compound; space group; system; measured; functional; remark; result
CuAu-ordered CuAlS2; -; -; CuAlS2 (I-42d): band gap 3.45 eV; MS-B86bl; -; computed E_g (direct) 1.823 eV
Ti2Co3NiAl6 intermetallic; I4mm, no. 107; at 6 gigapascals; -; optB88-vdW; -; cell volume per atom 12.6 Å³/atom
barium magnesium sulfide BaMg3S4; P6_3/mmc, no. 194; cell parameters taken from BaMg3Se4; -; GGA-PBEsol; -; "wavenumber of the lowest-lying optical phonon at the Brillouin zone centre (negative if imaginary) 29.00 cm⁻¹; mean electronic dielectric constant ε_∞ 5.742; long-wavelength refractive index n_∞ averaged over polarisation directions 2.396; double refraction (n_e − n_o) 0.084"
MnNi5; Cmmm; -; -; GGA-PBEsol; without LO-TO splitting; highest Γ-point phonon frequency 292 cm⁻¹
antifluorite Li2O; -; uniaxial [111] strain of +4.5%, laterally clamped; -; PET-OMat-S (machine-learned potential); -; "energy relative to the unstrained structure 7.481 meV per atom; uniaxial stress (tension positive) 5.913 GPa"
Cu3Si; Pm-3m; on the lattice of Cu3Ge; -; PBEsol+SOC; -; "density of states within about 0.2 eV of the Fermi energy 0.316 states/eV per atom; average electron speed at the Fermi level 9.348 10⁵ m/s"
Al5As2Sb3; Imm2, no. 44; -; -; MVS; -; computed band gap 1.60 eV
fluorite-type CoSi2; Fm-3m, no. 225; +1% (110) biaxial strain; -; r²SCAN; -; "electron-phonon coupling constant λ 0.400; electron mean free path λ (300 K) 10.62 nm"
TiSiC2; R3m, no. 160; +2% (0001) biaxial strain; -; SCAN+rVV10; -; cell volume per atom 12.0 Å³/atom
orthorhombic Ga2Se3; -; -; Ga2Se3 (Cc): volume 24.56 Å³/atom (diffraction); AM05; -; cell volume per atom 25.6 Å³/atom
NiAs-type AlAs; P6_3/mmc, no. 194; ε_[0001] = -1%, uniaxial; -; WC; -; "density of states within about 0.2 eV of the Fermi energy 0.173 states/eV per atom; average electron speed at the Fermi level 7.249 10⁵ m/s"
B2 CoHf; Pm-3m; -; -; LAK; not the ground state; net magnetization 0.49 μB per atom
Li2TlAsI6; R-3, no. 148; ε_[0001] = -1%, uniaxial; -; DD-r2SCANH; -; computed band gap 2.93 eV
Mg2Cd5STe6; R3m, no. 160; -; -; GGA-PBEsol; -; harmonic average of the effective mass of holes over crystal directions 0.229 m_e
Y2CN2O2; P63/mmc; -; -; mBJ; -; computed band gap 5.50 eV
sodium hafnium oxide Na2Hf2O5; C2/m, no. 12; -; -; DD-PBE0; -; computed E_g (direct) 6.639 eV